First-principles data

We ran HSE on Mg3Ti2O5 in R-3m and found that its computed E_gap is 1.8 eV. We ran HSE on Ba3WN4 in Pbca and found that its computed E_gap is 2.9 eV. Measurements on PbVO3Cl (Pnma) find a band gap of 2.25 eV (powder, diffuse reflectance). When PbVO3Cl in C2/m is calculated with HSE, the computed E_gap is 2.7 eV. When Li4OI2 in I4/mmm is calculated with DD-r2SCANH with spin-orbit coupling, the computed E_gap is 6.3 eV. When BaAlAc3Te3 in Pm-3m is calculated with r2SCAN+rVV10, the computed E_gap is 0.0 eV. When Sc2CBr2 in R-3m is calculated with QSGW, the computed E_gap is 2.2 eV. When CaGeCl4 in C2/m is calculated with vdW-DF-cx, the computed E_gap is 3.0 eV. Measurements on GaSb0.5As0.5 (alloy, F-43m) find a band gap of 0.81 eV. When chalcopyrite-ordered GaSb0.5As0.5 is calculated with HSE, the computed E_gap is 1.1 eV. We ran GGA-PBE on Th2Pt2In in P4/mbm and found that its computed E_gap is 0.0 eV. When CoNiP in F-43m is calculated with r²SCAN, the computed E_gap is 0.0 eV. When ScV4 in P4/nmm (non-spin-polarized) is calculated with GGA-PBE, the computed E_gap is 0.0 eV. When ordered Hf0.5Ti0.5Se2 in P2/m is calculated with optB86b-vdW, the computed E_gap is 0.0 eV. When NaLiMgS2 in P3m1 is calculated with HSE, the computed E_gap is 4.0 eV. When InAlSiS4 in I222 is calculated with r²SCAN, the computed E_gap is 3.1 eV. When BaLuScTe4 in Pnma is calculated with HSE, the computed E_gap is 1.2 eV. When CrVO5 in P4/n is calculated with r2SCAN+U, the computed E_gap is 2.0 eV. When Y2MoN3 in Immm is calculated with r²SCAN, the computed E_gap is 0.0 eV. We ran r²SCAN on AlTh2GeTe2 in Immm and found that its computed E_gap is 0.0 eV. We ran r²SCAN on NbAsSeS in R-3m and found that its computed E_gap is 0.0 eV. When BaCdI4 in C2/c is calculated with HSE06+D3, the computed E_gap is 3.7 eV. In the lab, ZnS2 (Pa-3) shows a band gap of 2.7 eV. We ran DD-RSH-CAM with spin-orbit coupling on ZnS2 in P-42_1m and found that its computed E_gap is 3.4 eV. Experiment gives CuI (F-43m) a band gap of 2.95 eV (298 K). We ran HSE on wurtzite CuI in P63mc and found that its computed E_gap is 2.8 eV. We ran HSE on LiTl2InCl6 in Fm-3m and found that its computed E_gap is 4.4 eV. We ran HSE on LiZnGa9TeO18 in P3 and found that its computed E_gap is 3.7 eV.